Formula  Space group  Case  Theory  Remark  Effective mass of electrons [m_e]  experiment
Cs2NaLi2Br5  P1  -1.5% uniaxial strain along [100]  DFT-PBEsol  -  0.36  -
trigonal InAlW2O8 (indium aluminum tungsten oxide)  P-3m1  -  DFT-PBEsol  doubtful  2.39  -
monoclinic Ag2VPO6  C2/m  under biaxial strain of +1% in the (100) plane  DFT-PBEsol  doubtful  3.77  -
monoclinic CaZnAs (calcium zinc arsenide)  C2/m  -  DFT-r2SCAN  -  0.38  -
monoclinic Sn6H18F2N2Pd  C2/m  -  r2SCAN+rVV10+SOC  doubtful  0.81  -
C12H10Cl2HgN2O4  P-1  -  mBJ  -  5.66  -
cubic Rb4MoS4 (rubidium molybdenum sulfide)  P-43m  -  DFT-r2SCAN  doubtful  1.27  -
monoclinic CuBSSe  Cc  P = 12 GPa  DFT-PBEsol  -  0.41  -
triclinic C12H12N2S2  P-1  P = 3 GPa  HSE06+D3  -  0.97  -
monoclinic benzene (C6H6)  -  -  rVV10  -  1.41  -
cubic NaSrHfNbO6  F-43m  -  LAK  -  0.57  -
orthorhombic MgZn5O6 (magnesium zinc oxide)  C222  (010) in-plane biaxial strain of +1.6%, no out-of-plane cell relaxation  vdW-DF-cx  -  0.19  -
monoclinic FrCsAu6Se4 (francium cesium gold selenide)  C2/m  under biaxial strain of +0.8% in the (010) plane  DFT-PBEsol  doubtful  0.32  -
Mg3SnSe2Te2  R3m  -2.4% biaxial strain in the (11-20) plane  DFT-r2SCAN  -  0.26  -
triclinic C4H10N4O2  P-1  P = 2 GPa  r2SCAN+rVV10  -  1.56  -
GaAl4PAs4  R3m  +3.38% shear strain between [1-100] and [11-20]  DFT-r2SCAN  -  0.35  -
rhombohedral SnGe3Se2Te2  R3m  -0.75% strain applied along the [1-100] axis  r2SCAN+rVV10  -  0.27  -
orthorhombic Rb3ReO4 (rubidium rhenium oxide)  Imm2  -  DFT-PBEsol  -  2.12  -
pyrite-type titania  Pa-3  -  DFT-PBEsol  -  0.76  TiO2 (anatase, I41/amd): electron mass = 1 m_e (smallest effective mass, slightly oxygen-deficient)
tetragonal bismuth oxyselenide (Bi2O2Se)  I4/mmm  -0.75% strain applied along the [100] axis  DFT (LDA)  doubtful: the gap is so narrow that the bands may be inverted  0.15  unstrained Bi2O2Se (I4/mmm): electron mass = 0.13 m_e (in the basal plane, Shubnikov-de Haas oscillations)
orthorhombic C6H2Br2N2O  P2_12_12_1  -  SOGGA11  -  5.64  -
orthorhombic CsO2Cl  Cmcm  -  optB88-vdW  -  0.86  -
orthorhombic sulfur(IV) oxide (SO2)  Aea2  -  rev-vdW-DF2  -  2.51  -
monoclinic In3Ga4P6As  Cm  -  LAK  -  0.13  -
triclinic C12H16Cl4N2O6Pt  P-1  P = 8 GPa  r2SCAN+D3(BJ)  -  1.27  -
bromoform (CHBr3)  P6_3  -  GLLB-SC  doubtful: the result may have an error that comes from the set-up or the analysis  3.49  -
trigonal AlB2P2Sb  P3m1  -  DFT-PBEsol  doubtful: the gap is so narrow that the bands may be inverted  0.36  -
Cs2ScAlC4O12  P-1  -  DFT-r2SCAN  doubtful  1.90  -
monoclinic RbNaZnSe2 (rubidium sodium zinc selenide)  C2/c  cell parameters taken from RbNaZnS2  DFT-PBEsol  -  0.21  -
monoclinic C16H6F4N2O2  P2_1/c  -  HISS  doubtful  3.96  -
monoclinic Sn2H2Cl4  P2_1/c  -  r2SCAN+rVV10  doubtful  1.55  -
CaNaAuGeS4  C2  -  DFT-r2SCAN  -  0.62  -